{"formula": "PtSnTe3S", "sg": "#156", "case": "uniaxially strained by +1% along [11-20], zero transverse strain", "xc": "rVV10", "remark": "without LO-TO splitting", "top optical phonon [cm⁻¹]": 206}
{"formula": "CaTeF6", "sg": "#225", "xc": "SevenNet-0 (machine-learned potential)", "remark": "without LO-TO splitting", "top optical phonon [cm⁻¹]": 519}
{"formula": "TiTaNb2", "sg": "Fm-3m", "case": "on the lattice of TiTaMo2", "xc": "PET-OMAD-S (machine-learned potential)", "remark": "without LO-TO splitting", "top optical phonon [cm⁻¹]": 247}
{"formula": "Ni-Au-Ga compound Ni2AuGa", "sg": "#123", "case": "+1.2% equibiaxial strain in (001)", "xc": "PBEsol", "remark": "without LO-TO splitting", "top optical phonon [cm⁻¹]": 240}
{"formula": "CaAl2S4 (calcium aluminum sulfide)", "sg": "#97", "xc": "PBEsol", "remark": "without LO-TO splitting", "top optical phonon [cm⁻¹]": 507}
{"formula": "Ti2WIn", "sg": "P4/mmm", "case": "+1% uniaxial strain along [110]", "xc": "HSE06", "remark": "without LO-TO splitting", "top optical phonon [cm⁻¹]": 306}
{"formula": "V-Mo-Cr compound V2MoCr", "sg": "#225", "xc": "HSE06", "remark": "without LO-TO splitting", "top optical phonon [cm⁻¹]": 319}
{"formula": "InGa3As3N", "sg": "#6", "xc": "r2SCAN", "remark": "without LO-TO splitting", "top optical phonon [cm⁻¹]": 562}
{"formula": "Lu-Ru-Pt compound Lu2Ru3Pt", "sg": "#166", "xc": "SevenNet-0 (machine-learned potential)", "remark": "without LO-TO splitting", "top optical phonon [cm⁻¹]": 297}
{"formula": "Ba2PtCuN (barium platinum copper nitride)", "sg": "#123", "xc": "PBEsol", "remark": "without LO-TO splitting", "top optical phonon [cm⁻¹]": 827}
{"formula": "Ag-Cu-Ga compound AgCu2Ga", "sg": "#123", "case": "in the unit cell of RhCu2Ga", "xc": "PBEsol", "remark": "doubtful: differences from other cells or methods may come from unequal k-meshes, smearings or other settings; without LO-TO splitting", "top optical phonon [cm⁻¹]": 256}
{"formula": "TaVCSi", "sg": "#164", "xc": "PET-OMAD-S (machine-learned potential)", "remark": "without LO-TO splitting", "top optical phonon [cm⁻¹]": 680}
{"formula": "Cd4MgSe4Te", "sg": "#44", "xc": "r2SCAN", "remark": "without LO-TO splitting", "top optical phonon [cm⁻¹]": 292}
{"formula": "InSnSb (indium tin antimonide)", "sg": "#156", "case": "uniaxially strained by +1.5% along [0001], zero transverse strain", "xc": "r2SCAN", "remark": "without LO-TO splitting", "top optical phonon [cm⁻¹]": 125}
{"formula": "zinc-blende BAs", "case": "ε_biax = +2% in the (110) plane, all other strains zero", "xc": "PBEsol", "remark": "without LO-TO splitting", "top optical phonon [cm⁻¹]": 674, "measured": "unstrained BAs (zinc blende, F-43m): highest zone-centre phonon 697.7 cm⁻¹ (single crystal, Raman spectroscopy)"}
{"formula": "Nb-Fe compound NbFe5", "sg": "#216", "case": "at 6 GPa", "xc": "HSE06", "remark": "without LO-TO splitting", "top optical phonon [cm⁻¹]": 444}
{"formula": "Co2C (cobalt carbide)", "sg": "#58", "case": "-1.5% equibiaxial strain in (001)", "xc": "PBEsol", "remark": "without LO-TO splitting", "top optical phonon [cm⁻¹]": 736}
{"formula": "CsB2NbO6", "sg": "#166", "xc": "N12", "remark": "without LO-TO splitting", "top optical phonon [cm⁻¹]": 1239}
{"formula": "AgBiOSe", "sg": "P4/nmm", "xc": "SevenNet-l3i5+D3(BJ) (machine-learned potential)", "remark": "without LO-TO splitting", "top optical phonon [cm⁻¹]": 431}
{"formula": "Sr2Y2LiAgSe6", "sg": "Amm2", "xc": "HSE06", "remark": "without LO-TO splitting", "top optical phonon [cm⁻¹]": 403}
{"formula": "Cs2PoI6", "sg": "#87", "xc": "r2SCAN", "remark": "without LO-TO splitting", "top optical phonon [cm⁻¹]": 137}
{"formula": "Ag2Ga2GeO6", "sg": "#12", "case": "at 12 GPa", "xc": "PET-OMAD-S (machine-learned potential)", "remark": "without LO-TO splitting", "top optical phonon [cm⁻¹]": 643}
{"formula": "Mg-Sc-Cu-Zn compound MgScCuZn", "sg": "#216", "xc": "PET-MAD-S 1.6 (machine-learned potential)", "remark": "without LO-TO splitting", "top optical phonon [cm⁻¹]": 251}
{"formula": "Ir-Co-Cu-Al compound IrCoCuAl", "sg": "#216", "xc": "PBEsol", "remark": "without LO-TO splitting", "top optical phonon [cm⁻¹]": 332}